| crystal | space group | case | functional | remark | total (electronic + ionic) dielectric constant | observed |
|---|---|---|---|---|---|---|
| In2Te5 (diindium pentatelluride) | I4/m | - | DFT-PBEsol | doubtful | 24.6 | - |
| rhombohedral KNbO3 | R3m | +4.5% shear strain between [11-20] and [1-100] | r2SCAN+D3(BJ)-ATM | - | 62.8 | unstrained KNbO3 (Amm2): static permittivity 1000 (component associated with r42) |
| GaAlMg3O6 | R3m | - | DFT-r2SCAN | - | 11.2 | - |
| cubic zinc sulphide | - | +6.75% [110]/[001] shear strain | BLYP+D3(BJ) | - | 9.0 | unstrained ZnS (F-43m): static permittivity 8.9 (300 K, oscillator fit to infrared reflectivity) |
| KHI2 | I4/mcm | - | r2SCAN+D3(BJ) | - | 9.1 | - |
| Ti2Ba3O7 | Fmm2 | - | DFT-r2SCAN | - | 36.1 | - |
| BiRbO2 | C2/c | - | DFT-r2SCAN | - | 11.5 | - |
| InScK2O4 | P2/m | - | DFT-r2SCAN | - | 13.3 | - |
| K2Na2MgZn3P4 | Fmm2 | - | r2SCAN+D4 | - | 14.2 | - |
| CaBaOTe | P6_3mc | - | DFT-r2SCAN | - | 11.5 | - |
| PoAl2S4 | I4/m | - | DFT-r2SCAN | - | 11.7 | - |
| LiNa4I5 | R-3m | - | DFT-r2SCAN | - | 9.9 | - |
| NaGaO2 (sodium gallate) | R-3m | - | DFT-PBEsol | - | 10.9 | - |
| CdHfO3 (cadmium hafnate) | R-3 | cell parameters taken from MgHfO3 | DFT-r2SCAN | - | 11.3 | - |
| K3H2Cl | P-3m1 | - | DFT-r2SCAN | - | 6.4 | - |
| NbLuS3O | C2 | - | DFT-r2SCAN | doubtful | 43.8 | - |
| Sc3LuO6 | R3 | - | DFT-r2SCAN | - | 17.9 | - |
| TiZr2S3H3I3 | Cm | - | r2SCAN+D3(BJ)-ATM | - | 12.7 | - |
| HgRb2GeSe4 | I-42m | - | DFT-PBEsol | - | 10.4 | - |
| HfZnO3 | R3c | +0.75% uniaxial strain parallel to [1-100] | DFT-r2SCAN | - | 28.6 | - |
| Rb2NbSeCl5 | I4mm | - | r2SCAN+D3(BJ) | - | 7.6 | - |
| baddeleyite-type TaNO | - | +1.6% (010) biaxial strain, out-of-plane dimension fixed | DFT-PBEsol | - | 27.5 | - |
| Mg3BeSeTe3 | Cm | - | DFT-PBEsol | - | 8.7 | - |
| BiLaO4 | I4_1/a | cell parameters taken from LaSbO4 | DFT-r2SCAN | - | 70.0 | - |
| zinc blende beryllium sulfide | - | under 3 GPa | DFT-PBEsol | - | 7.1 | - |
| TiHfN2O | I4mm | +1.6% (110) biaxial strain, out-of-plane dimension fixed | DFT-r2SCAN | - | 28.1 | - |
| GaCd2AgSe2S2 | Fmm2 | - | DFT-r2SCAN | doubtful | 9.8 | - |
| AuRb2F | R-3m | - | DFT-PBEsol | - | 7.7 | - |
| CdKSbBrCl5 | P1 | - | DFT-PBEsol | - | 11.0 | - |
| Lu2CN2O2 | P6_3/mmc | - | DFT-PBEsol | - | 11.6 | - |
| Al2InLi3S6 | I-4 | cell parameters taken from Li3InAl2Se6 | DFT-PBEsol | - | 8.7 | - |
| Sr3STe2 | P-3m1 | - | DFT-PBEsol | - | 12.0 | - |